First-principles data

rhombohedral LiNbO3 [R3c] (+1.6% uniaxial strain along [0001]) was studied in PBEsol, where its calculated band-gap energy equals 3.45 eV. As measured, unstrained LiNbO3 (R3c) has an optical gap of 3.78 eV (single crystal, indirect, non-reduced crystal, optical absorption).
Pb6SnS7 [R-3m] (at 3 GPa) was studied in PBE (remark: doubtful: the gap is so narrow that the bands may be crossed or inverted), where its calculated band-gap energy equals 0.13 eV.
AlNbO4 [Imm2] (+3% biaxial strain in the (001) plane, other dimensions held) was studied in HSE06@PBE, where its calculated band-gap energy equals 5.61 eV.
SnPt2S6 [P-31m] (-2% biaxial strain in the (0001) plane) was studied in HSE06@PBE, where its calculated band-gap energy equals 1.83 eV.
A freestanding sheet of TiPtSTe3 (-0.75% biaxial strain in its plane) was studied in PBEsol, where its calculated band-gap energy equals 0.00 eV.
BN [P63/mmc] (+2% biaxial strain in the (0001) plane) was studied in PBE0@PBE, where its calculated band-gap energy equals 5.43 eV. As measured, unstrained BN (P63/mmc) has an optical gap of 5.96 eV (luminescence excitation).
Pb4MgSnTe6 [P-3m1] (on the lattice of Pb4CdSnTe6) was studied in PBEsol, where its calculated band-gap energy equals 0.59 eV.
Within PW91, Ba2ZrTiO6 [P4/mmm] (+2% biaxial strain in the (001) plane, other dimensions held) is found to have a calculated band-gap energy of 2.05 eV. Experiment gives unstrained Ba2ZrTiO6 (alloy, Pm-3m) a band gap of 3.3 eV (diffuse reflectance).
A freestanding sheet of BiCl3 (+1.2% biaxial strain in its plane) was studied in GLLB-SC, where its calculated band-gap energy equals 5.56 eV.
quartz-type BeF2 [P3121] was studied in r2SCAN0, where its calculated band-gap energy equals 11.90 eV.
Within PBE0@PBE, InGa7Te3Se5 [P3m1] (+1.12% shear strain between [11-20] and [0001]) is found to have a calculated band-gap energy of 1.45 eV.
A freestanding sheet of VS2 was studied in HSE06, where its calculated band-gap energy equals 0.00 eV.
Within rev-vdW-DF2, Ge2SSe [Pmn21] (+1.6% biaxial strain in the (010) plane) is found to have a calculated band-gap energy of 1.09 eV. Experiment gives unstrained Ge2SSe (alloy, Pnma) a band gap of 1.28 eV (optical absorption).
Within LDA, Ta2Si4C5 [R-3m] is found to have a calculated band-gap energy of 0.00 eV.
Within r2SCAN, Al2AsN [P4/mmm] (-4.5% uniaxial strain along [100], other dimensions held) is found to have a calculated band-gap energy of 0.00 eV.
LiFePO4 [Pnma] was studied in LAK, where its calculated band-gap energy equals 1.19 eV.
3R-WS2 [R3m] was studied in GW (G₀W₀@PBE), where its calculated band-gap energy equals 1.28 eV. Experimentally, it has an optical gap of 2.07 eV (3R).
Within HSE06@PBE, cubic CsO4Cl [F-43m] (+0.5% uniaxial strain along [110]) is found to have a calculated band-gap energy of 7.21 eV.
Within revPBE, a sheet of W3Se5S (+1% biaxial strain in its plane) is found to have a calculated band-gap energy of 1.43 eV.
BaSnO2 [P4mm] was studied in HSE06@PBE, where its calculated band-gap energy equals 1.50 eV.
A freestanding sheet of BiSbTe3 (+3% biaxial strain in its plane) was studied in HSE06@PBE, where its calculated band-gap energy equals 0.92 eV.
ScGaAl2N4 [P-42m] (+1.6% biaxial strain in the (001) plane) was studied in PBE, where its calculated band-gap energy equals 2.73 eV.
PbSnI6 [R3] was studied in GW (G₀W₀@PBE), where its calculated band-gap energy equals 1.39 eV.
V2O5 [I4/mmm] (at 2.5 GPa) was studied in MS2, where its calculated band-gap energy equals 0.00 eV. Experiment gives V2O5 (Pmmn) a band gap of 2.17 eV (n-type, bulk oxide).
tetragonal BaTiO3 [P4mm] (+1% uniaxial strain along [001]) was studied in HSE06, where its calculated band-gap energy equals 3.31 eV. In experiments on unstrained BaTiO3 (tetragonal, P4mm), the band gap is 3.2 eV (approximate).
HfVN2F2 [Pm] was studied in PBEsol, where its calculated band-gap energy equals 0.00 eV.
Pt8GeSi7 [Cm] was studied in PBEsol, where its calculated band-gap energy equals 0.00 eV.
Within PBE, Sc2InN3 [P-3m1] is found to have a calculated band-gap energy of 0.51 eV.
RuCoAl [Cmcm] (+2% biaxial strain in the (001) plane) was studied in PBEsol, where its calculated band-gap energy equals 0.00 eV.
CaCd2ZnO4 [Cm] was studied in HSE06@PBE, where its calculated band-gap energy equals 2.03 eV.
CsAsF6 [R-3] (on the lattice of CsSbF6) was studied in HSE06@PBE, where its calculated band-gap energy equals 8.10 eV.
Within HSE06@PBE, BiTaO4 [Cmc21] is found to have a calculated band-gap energy of 4.00 eV. In the lab, BiTaO4 (phase not stated) shows a band gap of 2.7 eV.